Computed values

GW (G0W0 from r2SCAN) gives In₂LaNaI₆ (R3) a calculated direct band gap of 4.459 eV. SevenNet-l3i5 (machine-learned potential) gives MnW₃ (Fm3̄m) a K0 of 257 GPa. optPBE-vdW predicts that GaZnTi (P6̄m2) has a lowest zone-centre optic mode frequency (negative when imaginary) of 74.24 cm^-1. LDA predicts that Ir₃Fe (P2/m) has a net magnetic moment μ of 0.00 Bohr magnetons per atom. r2SCAN predicts that AgCo₂Zr₂ (Immm) ((001)-plane biaxial strain: +1.5%) has a net magnetic moment μ of 0.17 Bohr magnetons per atom. RS-DDH gives ZnHgCd₄S₆ (P3m1) (lattice fixed to that of Cd₄HgZnSe₆) a calculated Eg of 1.49 eV. PBEsol predicts that CoRuY₄ (I422) has a DOS within ~0.4 eV of EF of 1.048 states/eV per atom. r2SCAN predicts that CrVMoTaC₂ (P4mm) (uniaxial strain ∥ [110]: -1%) has a DOS within ~0.2 eV of EF of 0.504 states/eV per atom, a strain energy Es of 2.174 meV/atom and a σ (uniaxial, tension positive) of -5.879 GPa. PBEsol predicts that cubic aluminium arsenide (shear strain of +3% between the [001] and [110] directions) has a lowest zone-centre optic mode frequency (negative when imaginary) of 349.5 cm^-1, an average κL at room temperature of 72.59 W/m·K and a mean κ_lat of the monoisotopic crystal at room temperature of 72.59 W/m·K. When unstrained AlAs (F-43m) is measured, the thermal conductivity is 98 W/(m K) (300 K). PBEsol predicts that Ni₂TaZr₃ (Fmm2) has an electron-phonon resistivity at 300 K of 47.1 μΩ cm. vdW-DF3-opt2 predicts that Al₂Ga₂As₂PSb (P2) has a calculated Eg of 0.45 eV. N12 gives SrCu2Sn (R-3m) a volume of 22.1 Å³ per atom. rVV10 predicts that SnTe2 (P-3m1) has a volume of 32.8 Å³ per atom. PBEsol gives Mg₂Na₂SbP (P4/nmm) (superlattice with a 2 + 2 repeat) an average electron effective mass of 0.15 m₀. HSE06 predicts that GaPTe₃Se (P1) has a lattice parameter a of 6.154 Å, a b-axis length of 6.293 Å, a lattice parameter c of 6.593 Å, a theoretical density of 4.800 g/cc, an average nearest-neighbor distance of 2.381 Å and a mean Ga–neighbor distance (4 nearest neighbors) of 2.592 Å. PET-OMAD-S (machine-learned potential) predicts that TaZr2CN2 (I4mm) has a C44 of 109.9 GPa, a polycrystalline Poisson's ratio ν (Hill average) of 0.268, a longitudinal acoustic velocity (polycrystalline average) of 6.764 km s⁻¹, an isotropic aggregate VS of 3.811 km s⁻¹ and a θD^el of 558.1 K. MS1 gives Rb2ZrCl2I4 (C2/m) a volume of 40.9 Å³ per atom. r2SCAN gives ZnFeMn₂ (P4/mmm) (remark: doubtful: it relaxed to a cell whose proportions differ from the given one's by over 8%) a volume of 13.6 Å³ per atom. PBEsol predicts that MnMgC2O6 (R-3) has a net magnetic moment μ of 0.50 Bohr magnetons per atom. MACE-MPA-0 (machine-learned potential) predicts that PtScP (F4̄3m) (remark: without LO-TO splitting) has a highest optical phonon frequency at Γ of 246 cm^-1. HISS predicts that Ti₃C₂Ta (P6₃/mmc) has a volume of 12.8 Å³ per atom. PET-OMAD-S (machine-learned potential) gives NbSiC₂ (R3m) a C44 of 47.69 GPa, a polycrystalline Poisson's ratio ν (Hill average) of 0.326, a longitudinal acoustic velocity (polycrystalline average) of 7.782 km s⁻¹, an isotropic aggregate VS of 3.958 km s⁻¹ and a θD^el of 574.1 K. r2SCAN predicts that In₇PAs₆ (R3m) (uniaxial strain ∥ [112̄0]: +2%) has a volume of 28.3 Å³ per atom. rVV10 gives GaNaSTe (P3̄m1) a ΔHf of -0.28 eV/atom. PET-OMat-S (machine-learned potential) gives Co₂CsP₂ (I4/mmm) (uniaxial strain ∥ [001]: -1.6%) a volume of 20.0 Å³ per atom. PET-OMat-S (machine-learned potential) predicts that ZnNb₄GeC₂ (P6̄m2) (remark: without LO-TO splitting) has a highest optical phonon frequency at Γ of 620 cm^-1. PBEsol predicts that Ge₆SiC (P3m1) ((0001)-plane biaxial strain: -0.75%) (remark: without LO-TO splitting) has a highest optical phonon frequency at Γ of 629 cm^-1. LDA gives LuNa₃O₃ (Pm3̄m) a volume of 13.2 Å³ per atom. r2SCAN predicts that ZrMgNa₂Se₄ (P2/m) has a directional harmonic mean hole mass ⟨1/mh*⟩⁻¹ of 0.482 m₀. HSE06 predicts that Pb₅Se₄Te (R3̄m) ((0001) plane strained biaxially by +2%, remaining dimensions unchanged) has an average nearest-neighbor distance of 3.147 Å, a shortest Pb nearest-neighbour distance of 3.130 Å and a largest Pb–ligand distance in the first coordination shell of 3.266 Å. LDA gives cobalt monosilicide (Immm) (shear strain of +1.12% between the [010] and [001] directions) a calculated Eg of 0.00 eV. MACE-MPA-0 (machine-learned potential) predicts that Nb₂W₂GeSi₇ (P4mm) has a volume of 14.3 Å³ per atom.